Computed values

According to r²SCAN, Hf2NiAg (Fm-3m) has a ρ of 12.28 g cm⁻³, a mean NN distance of 2.843 Å, an a of 6.567 Å and an average nearest-neighbor distance at the 8-coordinate Hf site of 2.843 Å.
At the GGA-PBEsol level, rhombohedral RbAuF6 (R-3m) (on the lattice of CsAuF6) shows a calculated lowest direct bandgap of 2.391 eV.
At the GGA-PBEsol level, rhombohedral InGa4N5 (R3m) shows a direction-averaged hole mass mh (harmonic mean) of 0.388 m_e, a modulus of rigidity (Hill average) of 88.18 GPa, a VRH-averaged elastic modulus E of 226.1 GPa, an elastic stiffness c11 of 312.1 GPa and an elastic stiffness c12 of 107.7 GPa.
According to vdW-DF3-opt1, Ba2AuSb (Amm2) has a density of states N(E) averaged over approximately EF ± 0.2 eV of 0.345 states/eV per atom, an avg. Fermi velocity vF of 2.343 10⁵ m/s and a total energy with respect to the Fm-3m structure of 77.22 meV atom⁻¹.
According to LDA, monoclinic CuAgHgSnSe2Te2 (C2) (remark: doubtful: it includes the strain energy of another functional's geometry) has a heat of formation of -0.13 eV atom⁻¹.
According to PET-OMat-S (machine-learned potential), Cd2TeO (P-4m2) has an average volume per atom of 25.1 Å^3/atom.
At the HISS+SOC level, rhombohedral PdB4 (R-3m) shows a density of states N(E) averaged over approximately EF ± 0.2 eV of 0.078 states/eV per atom.
At the r²SCAN level, ScNbB2 (Amm2) shows a ρ of 5.404 g cm⁻³, a mean NN distance of 2.144 Å, an a of 3.150 Å, a b of 3.411 Å, a unit-cell parameter c of 9.121 Å and an average nearest-neighbor distance at the 6-coordinate Nb site of 2.409 Å.
According to r²SCAN, orthorhombic Ti2VSi3 (Amm2) (at 4 GPa) has an average volume per atom of 13.5 Å^3/atom.
According to GGA-PBEsol, cubic Dy4Pt4BiSb3 (P-43m) has a spin polarisation near the Fermi level of -90.06 % and a largest local spin magnetic moment μ_spin of 4.809 μB.
According to GGA-PBEsol, orthorhombic Ag2SiSe3 (Imm2) has an average volume per atom of 24.0 Å^3/atom.
At the HISS level, cubic ZrVRu2 (Fm-3m) shows a calculated band gap of 0.00 eV.
According to GGA-PBEsol, 27R-silicon carbide (+1% uniaxial strain along [0001]) has a softest optical mode frequency at q = 0 (negative if unstable) of 97.92 cm^-1, an average ε∞ of 7.218, an orientationally averaged refractive index in the long-wavelength limit of 2.687 and a birefringence (ne − no) of 0.069. Experiment gives unstrained SiC (3C, F-43m) an electronic permittivity of 6.38 (298 K). Experiment gives unstrained SiC (6-layer polytype, P63mc) a size of the birefringence of 0.043 (at 589 nm, Thibault's sodium-light value). Experiment gives unstrained SiC (wurtzite, P63mc) a refractive index of 2.648 (at 589.5 nm).
At the evGW0@r2SCAN level, rhombohedral CsScSe2 (R-3m) (on the lattice of CsScS2) shows a calculated lowest direct bandgap of 3.585 eV.
According to GGA-PBEsol, rhombohedral SnGeSSe (R3m) (+4.5% biaxial strain in the (0001) plane) has a calculated band gap of 0.00 eV.
At the GGA-PBEsol level, monoclinic TiTaWMo (Pm) shows a νH of 0.357, a vL (polycrystal) of 4.912 km s⁻¹, a transverse acoustic velocity vT in polycrystalline form of 2.318 km s⁻¹ and a ΘD (elastic) of 308.0 K.
At the GGA-PBEsol level, rhombohedral Mg2AsH (R-3m) shows an elastic stiffness c33 of 88.10 GPa, an elastic stiffness c44 of 10.90 GPa, a νH of 0.294, a vL (polycrystal) of 5.428 km s⁻¹, a transverse acoustic velocity vT in polycrystalline form of 2.930 km s⁻¹ and a ΘD (elastic) of 348.1 K.
At the r²SCAN level, monoclinic CdPO2Cl (P2_1/m) shows an effective mass of electrons of 1.14 m_e.
According to PET-MAD-S 1.6 (machine-learned potential), rhombohedral TaNbCuAl3 (R3m) (-1% uniaxial strain along [1-100]) has an average volume per atom of 14.8 Å^3/atom.
At the rVV10 level, trigonal calcium nitride hydride (P-3m1) shows an average volume per atom of 16.4 Å^3/atom. As measured, Ca2NH (Fd-3m) has a volume of 16.28 Å³/atom (293 K, diffraction).
According to AM05, tetragonal Zr2NiZn (P4/mmm) has an average volume per atom of 16.8 Å^3/atom.
According to r²SCAN, Ba2SnGeO6 (P21) has a mean Ge–neighbor distance (4 nearest neighbors) of 1.779 Å and a mean Sn–neighbor distance (4 nearest neighbors) of 1.998 Å.
According to GGA-PBEsol, orthorhombic BiAsOS2 (Ima2) has a softest optical mode frequency at q = 0 (negative if unstable) of -195.0 cm^-1.
According to SevenNet-0 (machine-learned potential), rhombohedral Al5N2As3 (R3m) has an average volume per atom of 17.3 Å^3/atom.
According to rVV10, monoclinic ZrSn2S2Se4 (C2/m) has a softest optical mode frequency at q = 0 (negative if unstable) of 19.34 cm^-1.
According to r2SCAN+SOC, Ti3Pd5 (P4/mmm) (remark: doubtful: it includes the strain energy of another functional's geometry) has a heat of formation of -0.64 eV atom⁻¹.
At the GW (G0W0@HSE06) level, rhombohedral BaTiO3 (R3m) (+0.5% uniaxial strain along [11-20]) shows a calculated lowest direct bandgap of 4.586 eV. As measured, unstrained BaTiO3 (tetragonal, P4mm) has a smallest direct gap of 3.05 eV (single crystal, 298 K, from k^2 extrapolation, optical absorption edge).
According to SevenNet-l3i5 (machine-learned potential), CaZn7O8 (P3m1) (+1.5% biaxial strain in the (10-10) plane) has a strain-induced change in total energy of 2.630 meV atom⁻¹ and a mean in-plane stress (negative in compression) of 2.173 GPa.
According to r2SCAN+D3(BJ), trigonal Zr2Sn2PtS10 (P-3m1) (at 1.5 GPa) has an a of 3.618 Å, a unit-cell parameter c of 27.85 Å, a ρ of 4.922 g cm⁻³, a mean NN distance of 2.520 Å, a minimum distance from Sn to its nearest neighbors of 2.553 Å and a longest Sn bond length in the first coordination shell of 2.554 Å.
At the HSE level, Cu2AlBS4 (I-4) (+0.8% biaxial strain in the (001) plane) shows an a of 5.209 Å, a unit-cell parameter c of 9.720 Å, a ρ of 3.691 g cm⁻³, a mean NN distance of 2.079 Å, a minimum distance from Cu to its nearest neighbors of 2.298 Å and a longest Cu bond length in the first coordination shell of 2.365 Å.
At the Stillinger-Weber (force field) level, 2H-zinc sulfide (+0.75% uniaxial strain along [1-100]) shows a strain-induced change in total energy of 0.201 meV atom⁻¹ and a uniaxial stress (+ tensile, − compressive) of 0.418 GPa.
At the r2SCAN+D3(BJ) level, HfTiS4 (P2/m) shows a calculated band gap of 0.57 eV.